Simulation summary

[r2SCAN] Ta4Ir5P5 [I-4], at 6 GPa (remark: doubtful): average electron effective mass = 0.50 m0
[r2SCAN] Ga2SSeTe [Cm]: average electron effective mass = 0.22 m0
[LDA] FeAgCu2 [I-4m2]: magneto-crystalline anisotropy energy (MAE) per volume (positive values favour an easy axis) = 2.022 MJ/m³, element-resolved orbital moment for the most magnetic element = 0.082 Bohr magnetons, Poisson's ratio (Voigt–Reuss–Hill average) = 0.365, longitudinal acoustic velocity (polycrystalline average) = 4.963 km s⁻¹, shear sound speed (polycrystalline) = 2.287 km s⁻¹, Debye characteristic temperature from elastic data = 332.1 K
[HSE06] Co4Cu3 [I4/mmm], -1% uniaxial strain along [100] (remark: doubtful: the cells may be in different spin or electronic states, so their differences needn't come from the stated change): DOS near EF (about ±0.2 eV) = 0.254 states/eV per atom, spin polarization near the Fermi level = -27.49 %, largest on-site spin moment = 2.053 Bohr magnetons
[HSE06] Ni3GeTe4 [I-42m]: DOS near EF (about ±0.2 eV) = 0.506 states/eV per atom
[r²SCAN+D3(BJ)] β-CsPbBr3, ε = -3% along [001], all other strain components zero: directionally averaged hole effective mass (harmonic mean) = 0.207 m0; vs experiment: unstrained CsPbBr3 (Pnma): hole mass 0.24 m_e (single crystal, angle-resolved photoelectron spectroscopy)
[r2SCAN] TiAgAl3 [P3m1], at 5 GPa: atomic volume = 17.2 Å3/atom
[HSE12s] HfZr2Se6 [P-31c], (0001)-plane biaxial strain: +2%: calculated electronic band gap = 1.08 eV
[HSE12s+SOC] LuIrAl [P-62m], -3.6% biaxial strain in the (0001) plane: atomic volume = 17.9 Å3/atom
[PBEsol] HgGaSbSe [R3m]: atomic volume = 28.7 Å3/atom
[TPSS] Zr3In2Ga [P4/mmm]: DOS near EF (about ±0.2 eV) = 0.719 states/eV per atom
[LDA] CuFeBi [P4/nmm], +0.8% uniaxial strain along [001] (remark: doubtful): MAE per atom (> 0 for easy axis) = -0.353 meV atom⁻¹, magneto-crystalline anisotropy energy (MAE) per volume (positive values favour an easy axis) = -3.488 MJ/m³
[MS2] NbCo3Ge2 [P4/mmm]: magnetization M = 0.36 μB per atom
[r2SCAN] CdCuO2 [I-42d]: atomic volume = 13.7 Å3/atom
[PBEsol] Ge2BiSbTe5 [P1]: enthalpy of formation = -0.08 eV/atom
[MACE-MPA-0 (machine-learned potential)] Sc3CoIn [P63/mmc]: bulk elastic modulus = 61 GPa